{"formula": "Hf2ZrO6", "sg": "P-3m1", "case": "at 5 GPa", "xc": "PET-OMAD-S (machine-learned potential)", "atomic volume [Å³ per atom]": 10.5}
{"formula": "nickel", "sg": "#139", "xc": "PET-OMat-S (machine-learned potential)", "atomic volume [Å³ per atom]": 10.8, "measured": "Ni (Fm-3m): volume 10.94 Å³/atom (293 K, diffraction)"}